Rh₂MoO₆ (space group P3̄1m, no. 162) was studied in DFT (r2SCAN), where its volume equals 10 Å³/atom. Experimentally, Rh2MoO6 (P42/mnm) has a volume of 10.68 Å³/atom (diffraction).

Within r2SCAN+rVV10 shifted to the HSE06 gap, RbCeAgS3 (space group Cmcm) is found to have a refractive index at long wavelengths of 2.47, an electronic permittivity of 6.08, a refractive index at 589 nm of 3.02, a birefringence at long wavelengths of 0.345, a birefringence at 589 nm of 0.964 and an onset of direct absorption at 1 per μm of 2.11 eV.

Within r2SCAN+rVV10, La₄Bi₂PS (space group Imma, no. 74) is found to have a states at the Fermi level per eV per atom of its element (La 5d) of 0.52, a states at the Fermi level per eV per atom of its element (La 4f) of 0.079, a states at the Fermi level per eV per atom of its element (Bi 6s) of 0.001, a states at the Fermi level per eV per atom of its element (Bi 6p) of 0.11, a states at the Fermi level per eV per atom of its element (P 3p) of 0.073 and a states at the Fermi level per eV per atom of its element (S 3p) of 0.040.

Within r2SCAN+U+rVV10, CuBrCl (space group Cm) is found to have a nearest neighbours (Cu–Cl) of 2.29 Å and a nearest neighbours (Cu–Br) of 2.41 Å.

SrCa2Ir (space group Pnma) was studied in DFT (r2SCAN), where its quadrupole coupling size (Ca) equals 3.14 MHz and its highest NQR line (Ca) equals 0.665 MHz.

MnCo₅Ga₂ (space group I4/mmm, no. 139) was studied in DFT (r2SCAN), where its electrons per atom (filled shells, Mn 3d) equals 5.7, its band centre from the Fermi level (filled shells, Mn 3d) equals -2.36 eV, its electrons per atom (filled shells, Co 3d) equals 7.8, its band centre from the Fermi level (filled shells, Co 3d) equals -2.44 eV, its electrons per atom (filled shells, Ga 4s) equals 1.1 and its band centre from the Fermi level (filled shells, Ga 4s) equals -7.65 eV.

Within hybrid DFT (HSE06), La₂OsO₅ (space group I4/m, no. 87) is found to have a calculated least direct gap of 2.07 eV.

Within DFT (r2SCAN), CaTi₂O₅ (space group Pmmn, no. 59) is found to have an electrons per atom (filled shells, Ti 3d) of 2.0, a band centre from the valence band top (filled shells, Ti 3d) of -2.47 eV, an electrons per atom (filled shells, O 2p) of 5.0 and a band centre from the valence band top (filled shells, O 2p) of -1.76 eV.

La₂MgTe₄ (space group I4̄2d, no. 122) was studied in r2SCAN+rVV10, where its quadrupole coupling size (La) equals 40.8 MHz, its highest NQR line (La) equals 8.43 MHz, its field gradient Vzz (Te) equals -11.9 ×10²¹ V/m² and its field gradient's asymmetry (Te) equals 0.75.

YMn₃Al₉ (space group C2/m, no. 12) was studied in DFT (r2SCAN), where its bulk modulus equals 93 GPa.

Within r2SCAN+rVV10, CsHgBr₃ (space group Pm3̄m, no. 221) is found to have a bulk modulus of 31 GPa.

C4H9O3ReS (space group P212121) was studied in r2SCAN+rVV10, where its hole mass (along b) equals 2.6 m_e, its hole mass (along a) equals 10 m_e and its hole mass (along c) equals 35 m_e.

Within DFT (r2SCAN), LiAlO2 (space group P41212) is found to have a hole mass (in the ab plane) of 3.0 m_e and a hole mass (along c) of 4.2 m_e.

Within DFT (r2SCAN), ZrTi (space group Pmc21) is found to have an electrons per atom (filled shells, Zr 4d) of 3.2, a band centre from the Fermi level (filled shells, Zr 4d) of -1.58 eV, an electrons per atom (filled shells, Ti 3d) of 2.8 and a band centre from the Fermi level (filled shells, Ti 3d) of -1.29 eV.

UMoC₂ (space group Pnma, no. 62) was studied in DFT (r2SCAN), where its shear modulus equals 145 GPa, its Young's modulus equals 365 GPa, its Poisson ratio equals 0.25, its density equals 11.7 g/cm³, its hydrostatic bulk modulus equals 244 GPa and its universal anisotropy index equals 0.08.

Within DFT (r2SCAN), Ti₂Ni₂RhIrGa₂ (space group P4̄m2, no. 115) is found to have a magnetic moment of 0.0 μB/atom.